First-principles data

Crystal & Space group & Case & measured & Functional & Result \\
\hline
tetragonal HgNa2O2 & I4/mmm & - & - & r2SCAN & net spin moment 0.0 μB/atom \\
orthorhombic Hg2S3Zn & Cmc2_1 & - & - & r2SCAN & volume per atom 24 Å³ per atom \\
Mg3HgTe4 & P-43m & - & - & r2SCAN+rVV10 & r2SCAN Boltzmann-transport lattice thermal conductivity κl along the best-conducting direction at 300 K 2.26 W/(m K) \\
zinc-blende AlP & - & temperature: 300, mass of: Al, mass: 204.4 & - & Boltzmann equation in r2SCAN, with Al's mass set to 204.4 & off-diagonal share of the phonon thermal conductivity at 300 K from r2SCAN Boltzmann transport with one atomic species assigned a different mass 0.00 %; 4-phonon to total scattering rate ratio τ_4ph⁻¹/τ_tot⁻¹ for heat-carrying modes with one element's mass rescaled (phonon BTE, r2SCAN, 300 K) 23.0 %; mean free path above which phonons carry half of the heat at 300 K (Boltzmann transport equation, r²SCAN, altered mass for one element) 902.0 nm; κL along a at 300 K (BTE, r2SCAN, one element's mass modified) 121.97 W/(m K); r2SCAN lattice thermal conductivity κ_lat in the b direction at 300 K from the Boltzmann transport equation with one element's mass altered 121.97 W/(m K); κL along c at 300 K (r2SCAN BTE, mass of one atomic species changed) 121.97 W/(m K) \\
pyrochlore Hf2O7Y2 & Fd-3m & - & - & HSE06 & volume per atom 13 Å³ per atom \\
tetragonal GaIn3P4 (102) surface & I-42m & - & - & r2SCAN & IP 5.4 eV \\
monoclinic GeLiMg & C2/c & non-spin-polarized & - & r2SCAN & calculated bandgap 0.0 eV \\
tetragonal Li2O4SiSr & I-42m & - & - & TASK & calculated Eg^dir − Eg (TASK) 0.43 eV \\
trigonal CdSe & P3_221 & - & CdSe (hexagonal, P63mc): thermal conductivity 0.09 W/(cm K) & Boltzmann equation in r2SCAN+rVV10 & relative coherence contribution to the lattice thermal conductivity at 300 K (BTE, r2SCAN) 31.04 %; ratio of maximum to minimum directional lattice thermal conductivity at 300 K from the Boltzmann transport equation with the r2SCAN functional 1.12; lattice thermal conductivity along the least conductive direction at 300 K (BTE, r2SCAN) 0.70 W/(m K); mean relative phonon linewidth at 300 K (BTE, r2SCAN) 7.32 %; r2SCAN BTE lattice thermal conductivity at 300 K, averaged over x, y and z 0.73 W/(m K) \\
trigonal Sb2SrZn2 & P-3m1 & - & - & r2SCAN+rVV10, Reuss's bound at 300 K & bulk modulus in the Reuss approximation at T = 300 K from the r2SCAN meta-GGA 47.5 GPa \\
orthorhombic O3SrZn2 & Immm & - & - & Boltzmann equation in r2SCAN & relative coherence contribution to the lattice thermal conductivity at 300 K (BTE, r2SCAN) 9.76 %; ratio of maximum to minimum directional lattice thermal conductivity at 300 K from the Boltzmann transport equation with the r2SCAN functional 1.21; lattice thermal conductivity along the least conductive direction at 300 K (BTE, r2SCAN) 4.10 W/(m K); mean relative phonon linewidth at 300 K (BTE, r2SCAN) 5.02 %; κl,avg at T = 300 K (r²SCAN) 4.53 W/(m K) \\
pyrite-type N2Sn & - & wavelength: 232 & - & HSE06 with independent particles & optical absorption coefficient at 232 nm (HSE06 bands) 38.06 per μm; ε∞ (HSE06-IPA) 6.14 \\
hexagonal NTc2 & P6_3/mmc & - & - & r2SCAN & electrical resistivity of a square nanowire 8 nm wide at 300 K (r2SCAN, with any SOC correction) 28.6 μΩ-cm; Drude scattering time τ at 300 K 6.76 fs; Ziman resistivity ρe-ph at T = 77 K (r²SCAN plus SOC correction, if any) 2.15 μΩ-cm; unscreened plasma frequency ωp from the r²SCAN functional 5.35 eV; (1/ρ)(dρ/dT) of the phonon-limited resistivity at 300 K in r2SCAN with any SOC correction 0.422 % per K; r2SCAN electrical resistivity anisotropy ratio (max/min, including any SOC correction) 1.14 \\
PtPb2 & Fm-3m & - & - & r2SCAN & ΔEf -0.2 eV per atom \\
NiAl2 & I4/mmm & - & - & r2SCAN & shear modulus 78 GPa; Young's modulus of elasticity 193 GPa \\
cubic AlLaO3 & - & - & AlLaO3 (perovskite, R-3c): band gap 5.6 eV; AlLaO3 (rhombohedral perovskite, R-3c): band gap 5.5 eV (single crystal, 300 K, VUV optical absorption) & HSE06 & calculated minimum direct band gap 5.02 eV; calculated band gap including spin-orbit coupling 4.85 eV \\
Ge-I & - & - & - & HSE06 & calculated minimum direct band gap 0.77 eV \\
hexagonal Fe3Ni & P6_3/mmc & - & - & r2SCAN & crystallographic density Dx 7.97 g/cm³; signed distance to the hull of all other phases (positive above) 119 meV/atom; atomization energy per atom 4.61 eV per atom; N(EF) 0.79 per eV per atom \\
monoclinic N6Sc5Zr & C2/m & - & - & r2SCAN & volume per atom 11 Å³ per atom \\
monoclinic Nb3S2Te4 & C2/m & - & - & r2SCAN+rVV10 & shear modulus 25 GPa; Young's modulus of elasticity 62 GPa \\
rhombohedral GeInTe3 & R-3 & - & - & HSE06 & calculated minimum direct band gap 1.24 eV \\
monoclinic CuRbTe3Zr & P2_1/m & - & - & r2SCAN & crystallographic density Dx 5.32 g/cm³; signed distance to the hull of all other phases (positive above) -29 meV/atom; atomization energy per atom 3.82 eV per atom \\
Mg3ZnTe4 & I-42m & temperature: 300 & - & Boltzmann equation in r2SCAN & r2SCAN BTE lattice thermal conductivity at 300 K, averaged over x, y and z 12.06 W/(m K); lowest directional κL at 300 K (r2SCAN) 11.9 W/(m K); ratio of maximum to minimum directional lattice thermal conductivity at 300 K from the Boltzmann transport equation with the r2SCAN functional 1.02; mean relative phonon linewidth at 300 K (BTE, r2SCAN) 0.90 %; relative coherence contribution to the lattice thermal conductivity at 300 K (BTE, r2SCAN) 0.73 % \\
rhombohedral B2O6Sr3 & R-3c & - & - & r2SCAN & high-frequency dielectric constant ε∞ 2.94; minimum optical phonon frequency at q = 0 47 cm-1; frequency of the highest optical mode at the Γ point (LO–TO splitting included) 1332 cm-1 \\
cubic In3La & Pm-3m & - & electron–phonon coupling constant 0.44 (by McMillan's formula, from Tc and heat capacity) & linear response in r2SCAN & electron-phonon mass enhancement parameter λ at the r2SCAN level 0.58 \\
tetragonal zircon BiO4V & - & - & - & r2SCAN & net spin moment 0.0 μB/atom \\
hexagonal Co3Mn2Si & P6_3/mmc & double counting: fixed, bands: r2scan, kelvin: 600 & - & r2SCAN+DMFT at 600 K with a fixed double counting & change in resistivity ρ on lowering the assumed scattering rate from Γ to Γ/10 5 %; paramagnetic-state power factor at 600 K from dynamical mean-field theory 0.1 μW/(cm K²); κe(600 K) from paramagnetic DMFT 13.2 W/(m K) \\
defect chalcopyrite ZnGa2Te4 & I-4 & - & - & r2SCANh & high-frequency dielectric constant ε∞ 8.31; minimum optical phonon frequency at q = 0 63 cm-1; frequency of the highest optical mode at the Γ point (LO–TO splitting included) 226 cm-1 \\
scheelite-type CaMoO4 & I4_1/a & non-spin-polarized & CaMoO4 (I41/a): formation enthalpy -1541.4 kJ/mol, or -2.6626 eV/atom (single crystal, 298 K) & r2SCAN & ΔEf -2.8 eV per atom \\
orthorhombic F6W & - & - & - & r2SCAN & r2SCAN electronic dielectric constant 2.30 \\
triclinic O12Ti3Y4 & P1 & - & - & DD-RSH-CAM with spin-orbit coupling & calculated difference between the lowest direct and fundamental band gaps (E_dir − Eg) in DD-RSH-CAM 0.15 eV \\
orthorhombic Cd4OS3 (110) surface & Pmn2_1 & - & - & r2SCAN & surface energy per unit area 0.5 J/m2 \\